Simulation summary

According to PBEsol, AgInS₂ (silver indium sulfide) (Pna2₁) has a calculated band-gap energy of 0.39 eV. When it is measured, the band gap is 1.98 eV (300 K, polarized electroreflectance).
At the PBEsol+D3(BJ) level, the (010) facet of Ge₂N₄Sn (P2₁/m) (8.0 Å film) shows an electron affinity χ of 5.54 eV.
At the PET-OMat-S (machine-learned potential) level, the (112̄0) facet of AsBrNaY (R3m) (12.4 Å film) shows a γ_surf of 0.59 J/m2.
According to LDA, the (112̄0) facet of AsIn₃Sb₂ (P3m1) (4.5 Å film) has an electron affinity χ of 3.77 eV.